Simulation summary

Within HSE06 hybrid DFT, an Al-on-B substitution in V5BGe3 (space group P6_3/mcm, #193) (substitution level 1/4) is found to have a density of states within about 0.4 eV of the Fermi energy of 0.451 states/eV per atom.

AuZr3N (space group Pm-3m, #221) was studied in r2SCAN meta-GGA, where its density of states within about 0.4 eV of the Fermi energy equals 0.627 states/eV per atom, its G_Hill equals 81.76 GPa, its Hill Young's modulus EH equals 211.3 GPa, its c11 equals 316.3 GPa, its c12 equals 96.29 GPa and its c44 equals 66.93 GPa.

In5BN3P3 (space group P3m1, #156) was studied in HSE06 hybrid DFT, where its density of states within about 0.4 eV of the Fermi energy equals 0.053 states/eV per atom, its G_Hill equals 41.54 GPa, its Hill Young's modulus EH equals 109.7 GPa, its c11 equals 148.1 GPa, its c12 equals 68.95 GPa and its c13 equals 65.89 GPa.

An Al-on-Si substitution in orthorhombic Pt3Si (substitution level 1/8) was studied in HSE03, where its density of states within about 0.4 eV of the Fermi energy equals 0.237 states/eV per atom.

Mn3Pt (space group Pm-3m) was studied in r2SCAN meta-GGA, where its density of states within about 0.4 eV of the Fermi energy equals 1.101 states/eV per atom, its spin polarization near EF equals 28.23 % and its max. atomic spin moment ms equals 3.077 μB. Experimentally, Mn3Pt (Pm-3m) has an ordered moment of 3 μB (for Mn, give or take 0.3, at 77 K, by neutron diffraction, on a powder).

Ba9In4 (space group P-1) was studied in DFT (PBEsol), where its density of states within about 0.4 eV of the Fermi energy equals 1.135 states/eV per atom.

A neutral Sn-on-Ag antisite defect (next to 10 Ag and 2 Sn) in SnAg7 (space group Fm-3m, #225) (supercell size: 32 atoms) was studied in BEEF-vdW, where its density of states within about 0.4 eV of the Fermi energy equals 0.294 states/eV per atom.

Within vdW-DF-cx, a W-on-Nb substitution in IrNb (space group P4/mmm, #123) (12.5% W-doped) is found to have a density of states within about 0.4 eV of the Fermi energy of 0.747 states/eV per atom.

Nb2Sr3O7 (space group I4/mmm, #139) was studied in BEEF-vdW, where its density of states within about 0.4 eV of the Fermi energy equals 0.239 states/eV per atom.

Within DFT (PBEsol), a neutral In-on-Mg antisite (9-fold site) in SrMg5In2 (space group Immm) (24-atom cell) (remark: doubtful: it relaxed to a cell whose proportions differ from the given one's by over 8%) is found to have a density of states within about 0.4 eV of the Fermi energy of 0.397 states/eV per atom.

Within DFT (PBEsol), a neutral Ta-on-Al antisite in TiTa5Al2C4 (space group P-3m1) (48-atom cell) is found to have a density of states within about 0.4 eV of the Fermi energy of 0.296 states/eV per atom.

GaPt6Y (space group P4/mmm, #123) was studied in OFR2, where its density of states within about 0.4 eV of the Fermi energy equals 0.602 states/eV per atom.

A neutral vacant N site in MoTiCN (space group P3, #143) (supercell size: 36 atoms) was studied in HSE03, where its density of states within about 0.4 eV of the Fermi energy equals 0.313 states/eV per atom.

Within HISS, a neutral Pt-on-La antisite in La2Pt4ZnGa3 (space group P-4m2) (30-atom cell) is found to have a density of states within about 0.4 eV of the Fermi energy of 0.448 states/eV per atom.

W substituting for Zr (site 2 of 4) in Zr5Te6 (space group P-3m1) (1 in 15) was studied in HSE06 hybrid DFT, where its density of states within about 0.4 eV of the Fermi energy equals 0.448 states/eV per atom.

Within DFT (PBEsol), a neutral vacant Ti site (site 1 of 3) in Ru4WTi5 (space group P4/mmm, #123) (supercell size: 40 atoms) is found to have a density of states within about 0.4 eV of the Fermi energy of 0.596 states/eV per atom.

Within HISS, a neutral vacant Sn site (site 1 of 3) in Sn3TiS5Se3 (space group P1, #1) (supercell size: 24 atoms) (remark: doubtful: the average over energy may be far from the value at the Fermi level itself, and can even change the other way) is found to have a density of states within about 0.4 eV of the Fermi energy of 0.051 states/eV per atom.

A neutral Sc-on-Ni antisite defect in Cu2NiSc3 (space group Cmmm, #65) (supercell size: 24 atoms) was studied in DFT (PBEsol), where its density of states within about 0.4 eV of the Fermi energy equals 0.861 states/eV per atom.

A neutral Pt-on-Nb antisite defect in PtNbHfS6 (space group P3m1, #156) (supercell size: 36 atoms) was studied in HSE06+D3(BJ), where its density of states within about 0.4 eV of the Fermi energy equals 0.176 states/eV per atom.

RuCo3CuAl3 (space group P4mm) was studied in SCAN+rVV10, where its density of states within about 0.4 eV of the Fermi energy equals 0.547 states/eV per atom, its spin polarization near EF equals -35.95 % and its max. atomic spin moment ms equals 1.917 μB.

Zr3Pt3Al2Ga (space group Amm2) was studied in mTASK, where its density of states within about 0.4 eV of the Fermi energy equals 0.298 states/eV per atom.

RuBe2 (space group P6_3/mmc, #194) was studied in HSE03, where its density of states within about 0.4 eV of the Fermi energy equals 0.517 states/eV per atom.

Within DFT-LDA, NbTa2HfC4 (space group Pmm2, #25) is found to have a density of states within about 0.4 eV of the Fermi energy of 0.317 states/eV per atom.

Nb3TiS8 (space group P-3m1, #164) was studied in r2SCAN+D3(BJ), where its density of states within about 0.4 eV of the Fermi energy equals 0.494 states/eV per atom and its formation energy referenced to the P-3m1 phases of TiS2 and NbS2 equals 1.449 meV/atom.

Within vdW-DF-cx, a neutral Ta vacancy (site 3 of 3) in Ta3W3Mo (space group Cm) (28-atom cell) is found to have a density of states within about 0.4 eV of the Fermi energy of 0.718 states/eV per atom.

A Ce substitutional in body-centered cubic Mo (substitution level 1/32) was studied in rev-vdW-DF2 (remark: doubtful), where its density of states within about 0.4 eV of the Fermi energy equals 0.690 states/eV per atom.

ordered Zr0.125Ti0.875Se (space group Cm, #8) was studied in r2SCAN meta-GGA, where its density of states within about 0.4 eV of the Fermi energy equals 0.547 states/eV per atom.

Within EV93, a neutral vacant Sn site in SnCuSb2 (space group I-42d, #122) (supercell size: 32 atoms) is found to have a density of states within about 0.4 eV of the Fermi energy of 0.516 states/eV per atom.

Within r2SCAN+rVV10, TiMoZrSe3Te3 (space group Cm, #8) is found to have a density of states within about 0.4 eV of the Fermi energy of 0.569 states/eV per atom.

Co11Cu3 (space group P-6m2) was studied in r2SCAN meta-GGA, where its density of states within about 0.4 eV of the Fermi energy equals 0.747 states/eV per atom, its spin polarization near EF equals -64.21 % and its max. atomic spin moment ms equals 1.892 μB.

Hf5CN4 (space group I4/mmm, #139) was studied in BEEF-vdW (remark: doubtful), where its density of states within about 0.4 eV of the Fermi energy equals 0.259 states/eV per atom.

A S-on-Se substitution (next to 1 Pd and 3 Rh) in PdRh5Se8 (space group F222, #22) (substitution level 1/16) was studied in rev-vdW-DF2, where its density of states within about 0.4 eV of the Fermi energy equals 0.536 states/eV per atom.